[DFT (LDA)] stannite Cu₂HgS₄Sn, at 2 GPa: average volume per atom = 19.8 A^3/atom
[DFT-r2SCAN] TiWCo3 [Cc]: average volume per atom = 12.4 A^3/atom
[r2SCAN+rVV10] GeHfTe₄ [Cmc2₁], at 1.5 GPa: average volume per atom = 28.3 A^3/atom; vs measured: GeHfTe4 (Cmc21) at ambient pressure: volume = 29.03 Å³/atom (290 K, diffraction)
[OFR2] Ta₃Zn [Pm-3n]: average volume per atom = 16.8 A^3/atom
[DFT-r2SCAN] AuCoO₆Y₂ [R-3]: average volume per atom = 11.8 A^3/atom
[DFT-PBEsol] Pb3MgSe4 [R-3m], +0.75% uniaxial strain along [1-100]: average volume per atom = 26.5 A^3/atom
[DFT-r2SCAN] AgMg₃RhY₃Zn [P-6]: average volume per atom = 22.3 A^3/atom
[MACE-MPA-0 (machine-learned potential)] Ge₂La₄SSe [Cmmm]: average volume per atom = 28.8 A^3/atom
[DFT-PBEsol] In₆Zr [Fm-3m]: average volume per atom = 24.6 A^3/atom
[DFT-PBEsol] wurtzite lithium bromide: average volume per atom = 24.5 A^3/atom; vs measured: LiBr (Fm-3m): volume = 20.81 Å³/atom (diffraction)
[DFT-PBEsol] AuY₄Zn [P4/mmm]: average volume per atom = 25.4 A^3/atom
[r2SCAN+D4] CdHg3MgSe5 [Imm2], at 4.5 GPa: average volume per atom = 26.5 A^3/atom
[r2SCAN+D3(BJ)] COSe [R3m]: average volume per atom = 23.0 A^3/atom
[DFT-r2SCAN] O₆Sr₂TiZr [Fm-3m]: average volume per atom = 13.0 A^3/atom
[MACE-MPA-0 (machine-learned potential)] TiCr2 [Fd-3m]: average volume per atom = 13.5 A^3/atom; vs measured: TiCr2 (P63/mmc): volume = 14.05 Å³/atom (diffraction)
[vdW-DF2] Ge₃Mn₂PtSc₃ [Amm2], spins ferromagnetic: average volume per atom = 17.8 A^3/atom